Calculated properties

Compound	Symmetry	Case	Functional	Remark	Result	experiment
TiNbN	P4/nmm	on the lattice of ZrNbN	DFT-LDA	-	mean density of states in a window of roughly ±0.2 eV centred on EF 0.567 states/eV per atom	-
NbFeBC	P4/nmm	in the unit cell of HfFeBC	LDA+SOC	-	mean density of states in a window of roughly ±0.2 eV centred on EF 0.584 states/eV per atom; highest spin magnetic moment among all atomic sites 1.520 μB; magnitude of the largest atomic orbital magnetic moment 0.042 μB	-
Sc4SnC2Se	P-6m2	-	optB86b-vdW	-	mean density of states in a window of roughly ±0.2 eV centred on EF 0.250 states/eV per atom	-
PuIn3	Pm-3m	-	DFT (r2SCAN)	not the ground state	mean density of states in a window of roughly ±0.2 eV centred on EF 1.230 states/eV per atom; Fermi-surface average of vF 3.161 10⁵ m/s; near-EF spin polarization 57.98 %; highest spin magnetic moment among all atomic sites 5.226 μB	-
Ti2NbN3	Immm	-	optB88-vdW	-	mean density of states in a window of roughly ±0.2 eV centred on EF 0.445 states/eV per atom	-
FeIrPtGa	F-43m	in the unit cell of FeIrNiGa	hybrid DFT (HSE06)	-	mean density of states in a window of roughly ±0.2 eV centred on EF 0.471 states/eV per atom; near-EF spin polarization -50.69 %; highest spin magnetic moment among all atomic sites 3.523 μB	-
Au3Sn	Fm-3m	-	DFT (PBEsol)	-	mean density of states in a window of roughly ±0.2 eV centred on EF 0.203 states/eV per atom; Fermi-surface average of vF 11.32 10⁵ m/s; elastic stiffness coefficient c11 115.7 GPa; elastic stiffness coefficient c12 128.4 GPa; elastic stiffness coefficient c44 23.64 GPa	-
Fe2Ni	Immm	-	r2SCAN+SOC	-	mean density of states in a window of roughly ±0.2 eV centred on EF 0.665 states/eV per atom; highest spin magnetic moment among all atomic sites 2.828 μB; magnitude of the largest atomic orbital magnetic moment 0.040 μB	-
GdPdSn2	P4/nmm	-	DFT (r2SCAN)	-	mean density of states in a window of roughly ±0.2 eV centred on EF 0.528 states/eV per atom; near-EF spin polarization -10.21 %; highest spin magnetic moment among all atomic sites 6.843 μB	-
C15 ZrFe2	Fd-3m	-	DFT (r2SCAN)	-	mean density of states in a window of roughly ±0.2 eV centred on EF 0.536 states/eV per atom; near-EF spin polarization 0.34 %; highest spin magnetic moment among all atomic sites 2.249 μB	ordered moment = 2.11 μB (single crystal, for Fe, 4.2 K, polarized and unpolarized neutron diffraction)
Mg2HfPb	P4/mmm	-	HSEsol	-	mean density of states in a window of roughly ±0.2 eV centred on EF 0.340 states/eV per atom; Fermi-surface average of vF 7.384 10⁵ m/s	-
Au7Al3	C2/m	-	DFT-LDA	-	mean density of states in a window of roughly ±0.2 eV centred on EF 0.254 states/eV per atom	-
Cd2Zn3Ga3	R32	-	SG4	-	mean density of states in a window of roughly ±0.2 eV centred on EF 0.344 states/eV per atom	-
NbMoNi3Al3	Pmm2	-	DFT (r2SCAN)	-	mean density of states in a window of roughly ±0.2 eV centred on EF 0.778 states/eV per atom	-
TaNbPd6	P-6m2	+1% (11-20) biaxial strain	hybrid DFT (HSE06)	-	mean density of states in a window of roughly ±0.2 eV centred on EF 0.384 states/eV per atom	-
HfCoNiSi3	R3m	(0001)-plane biaxial strain: +1.5%, cell clamped out of plane	DFT-LDA	-	mean density of states in a window of roughly ±0.2 eV centred on EF 0.366 states/eV per atom	-
CoWSb2	P6_3/mmc	-	SOGGA11	doubtful	mean density of states in a window of roughly ±0.2 eV centred on EF 0.554 states/eV per atom	-
Fe2Rh3Pt2Ni	Amm2	-	DFT (PBEsol)	-	mean density of states in a window of roughly ±0.2 eV centred on EF 1.428 states/eV per atom; near-EF spin polarization 4.27 %; highest spin magnetic moment among all atomic sites 2.479 μB	-
Nb4InGaC2	P-6m2	-	DFT (r2SCAN)	-	mean density of states in a window of roughly ±0.2 eV centred on EF 0.430 states/eV per atom	-
V4AlB5	Amm2	P = 3 GPa	OFR2	-	mean density of states in a window of roughly ±0.2 eV centred on EF 0.462 states/eV per atom	-
Ti2Ru7	Fmmm	+1.5% uniaxial strain along [001]	OFR2	-	mean density of states in a window of roughly ±0.2 eV centred on EF 1.267 states/eV per atom	-
AuSO4	I-4	-	PBEsol+D3	doubtful: a missing or small moment may come from starting with too little spin, or none	mean density of states in a window of roughly ±0.2 eV centred on EF 0.669 states/eV per atom	-
CoTi3Cu4	P4mm	+3.6% shear, axes [110] and [001]	rSCAN	-	mean density of states in a window of roughly ±0.2 eV centred on EF 0.965 states/eV per atom	-
TaRh2	C2/m	-	DFT (r2SCAN)	-	mean density of states in a window of roughly ±0.2 eV centred on EF 0.604 states/eV per atom; total energy with respect to the Pnma structure 14.17 meV per atom	-